Crystal & Symmetry & Case & Method & Remark & Result & measured \\
\hline
orthorhombic Ga$_{2}$Hf$_{3}$Rh$_{6}$Zn & Immm & - & GGA-PBEsol & - & volume 15.0 Å³/atom & - \\
triclinic OS$_{5}$SbScZn$_{2}$ & P1 & - & r²SCAN & doubtful & hole mass (harmonic mean over directions) 1.092 m_e & - \\
tetragonal Ba$_{2}$IrNZn & P4/mmm & - & optB88-vdW & - & energy of formation -0.65 eV/atom & - \\
orthorhombic Nb$_{4}$TaW & Cmmm & - & PET-OMat-S (machine-learned potential) & - & volume 17.9 Å³/atom & - \\
rhombohedral IrNi$_{3}$Y$_{2}$ & R-3m & - & revTPSS & - & energy of formation -0.52 eV/atom & - \\
KCaI2Br & P1 & +3% biaxial strain in the (001) plane, other dimensions held & r²SCAN & - & energy relative to the unstrained cell 8.073 meV/atom; mean in-plane stress, positive in tension 0.962 GPa & - \\
SrPtTe & I41md & - & PET-OMat-S (machine-learned potential) & - & bulk modulus 60 GPa & - \\
tetragonal RhRu$_{2}$Ta & I-4m2 & - & HSE & doubtful: it includes the strain energy of another functional's geometry & energy of formation -0.37 eV/atom & - \\
stannite CdCu$_{2}$S$_{4}$Sn & I-42m & uniaxial strain ε = +3.6% along [100] & WC & - & calculated band gap 0.00 eV & unstrained CdCu2S4Sn (stannite, I-42m): band gap = 1.24 eV (300 K, direct, average or recommended value) \\
AlGaSe5 & I-4 & at 1 GPa & LDA & doubtful: the k-points may have missed a band edge, or a crossing of bands & calculated smallest direct gap 1.696 eV & - \\
rhombohedral perovskite AlLaO$_{3}$ & - & uniaxial strain ε = +1.2% along [1-100] & GGA-PBEsol & - & energy relative to the unstrained cell 1.238 meV/atom; uniaxial stress, positive in tension 3.341 GPa & - \\
monoclinic GeHgNa$_{2}$SSe$_{3}$ & Cm & - & HSE & - & volume 26.2 Å³/atom & - \\
TiPtAl2 & P4/mmm & - & LAK & - & calculated band gap 0.00 eV & - \\
cubic AuGaSn & F-43m & - & WC & - & calculated band gap 0.00 eV & - \\
trigonal Ag$_{2}$CaGe$_{2}$Y & P-3m1 & - & r²SCAN & - & bulk modulus 67 GPa & - \\
MgHgZnTe3 & Cm & - & PET-OMAD-S (machine-learned potential) & - & lowest optical phonon at the zone centre (negative if imaginary) 26.68 cm⁻¹; mean lattice thermal conductivity at 300 K 1.489 W/(m K); mean lattice thermal conductivity at 300 K with a single isotope of each element 1.501 W/(m K) & - \\
orthorhombic BeTe$_{2}$Zn & Pmc2$_{1}$ & - & PET-MAD-S 1.6 (machine-learned potential) & - & bulk modulus 50 GPa & - \\
orthorhombic B$_{2}$Ru & - & - & TPSS & - & density of states within about 0.2 eV of the Fermi level 0.206 states/eV per atom & - \\
VCu7 & Fm-3m & - & PET-OMat-S (machine-learned potential) & - & energy of formation 0.15 eV/atom & - \\
tetragonal Al$_{4}$FeNi$_{3}$ & P4/mmm & -2.4% isotropic strain within the (100) plane & HSE & - & density of states within about 0.2 eV of the Fermi level 0.224 states/eV per atom; energy relative to the unstrained cell 10.91 meV/atom; mean in-plane stress, positive in tension -6.911 GPa & - \\
rhombohedral AsGa$_{5}$N$_{2}$P$_{2}$ & R3m & - & r²SCAN & - & volume 17.0 Å³/atom & - \\
Co3Ir3Ni2Si4 & I-42m & - & r2SCAN+rVV10 & - & energy of formation -0.31 eV/atom & - \\
Al3Ga2As5 & R3m & - & HSE & - & calculated band gap 1.90 eV & - \\
cubic Al$_{2}$Ni & Fm-3m & - & r²SCAN & - & volume 14.9 Å³/atom & - \\
LiAlSe2 & P-3m1 & - & PBEsol on HSE06 bands + SOC & - & electron mobility at 300 K (mean over directions) 83.13 cm²/(V s); electron mobility at 300 K (in the basal plane) 101.6 cm²/(V s); electron mobility at 300 K (along c) 46.23 cm²/(V s); hole mobility at 300 K (mean over directions) 24.81 cm²/(V s); hole mobility at 300 K (in the basal plane) 31.30 cm²/(V s); hole mobility at 300 K (along c) 11.84 cm²/(V s) & - \\
tetragonal FH$_{2}$K$_{2}$Rb & I4/mmm & - & r²SCAN & - & lattice constant a 3.989 Å; lattice constant c 16.88 Å; density 2.284 g/cm³; mean distance to the nearest neighbour 2.789 Å & - \\
triclinic Hg$_{6}$S$_{2}$Se$_{3}$Te & P1 & - & PET-MAD-S 1.6 (machine-learned potential) & - & transverse speed of sound in a polycrystal 1.300 km/s; elastic Debye temperature 141.5 K & - \\
O$_{2}$Ti(B) & C2/m & sheared by +2.25% between the [001] and [010] axes & GGA-PBEsol & - & energy relative to the unstrained cell 1.098 meV/atom; shear stress 1.326 GPa & - \\
cubic Fe$_{5}$Zr & F-43m & - & r²SCAN & - & calculated band gap 0.00 eV & - \\
CaZrPbO5 & P-1 & -1.2% uniaxial strain along [100] & rMS-RPBEl & - & calculated band gap 1.84 eV & - \\
hexagonal AgCl & P6$_{3}$mc & - & vdW-DF3-opt1 & - & volume 25.6 Å³/atom & AgCl (Fm-3m): volume = 21.33 Å³/atom (diffraction) \\
KLi2F3 & I4/mmm & at the lattice parameters of RbLi2F3 & r²SCAN & - & lowest optical phonon at the zone centre (negative if imaginary) 86.92 cm⁻¹; mean electronic relative permittivity 1.952; long-wavelength refractive index (mean over directions) 1.397; birefringence (extraordinary less ordinary index) 0.000 & - \\